Ti6PtSn [Pm-3, #200]; PET-MAD-S 1.6 (machine-learned potential); formation energy: -0.48 eV/atom
InGa3Sb4 [Cm, #8]; PBEsol; volume: 30.0 Å³/atom
Na2CaPbBr6 [R3, #146]; HSE06; lowest optical phonon at the zone centre (negative if imaginary): 46.83 cm⁻¹
HfGeS [P4/nmm]; PET-OMAD-S (machine-learned potential); formation energy: -1.18 eV/atom
MgHg3SeTe3 [R3m, #160], +1.6% biaxial strain in the (0001) plane, other dimensions held; LDA; computed band gap: 0.00 eV
Mo2Co3Cu [R-3m, #166]; SevenNet-l3i5 (machine-learned potential); bulk modulus: 242 GPa
Sr2Sc2Si2PN5 [P1, #1]; HSE06; computed band gap: 3.33 eV
rock-salt CaO; LDA; volume: 13.1 Å³/atom [measured: volume = 13.92 Å³/atom (298 K, diffraction)]
BeCdZn2Te4 [P-4m2, #115]; mTASK; electron effective mass: 0.18 m_e
Mg2PtPd [P4/mmm]; SCAN; formation energy: -0.93 eV/atom
AgSn2 [Fm-3m, #225]; HISS (remark: without LO-TO splitting); highest zone-center phonon: 119 cm-1
GaAsS3Se [P1, #1]; PBEsol; computed smallest direct gap: 1.546 eV
V2AlZn5 [C222, #21]; r²SCAN; volume: 14.6 Å³/atom
TiZn2Si [P4/mmm, #123], -2% biaxial strain in the (001) plane; SOGGA; volume: 13.3 Å³/atom
Fe3Al2Pb [P-3m1]; r2SCAN+SOC; magnetic moment: 0.91 μB/atom
Cu2CdVS2Se2 [Fmm2, #42], on the lattice of Cu2CdSnS2Se2; HISS; magnetic moment: 0.12 μB/atom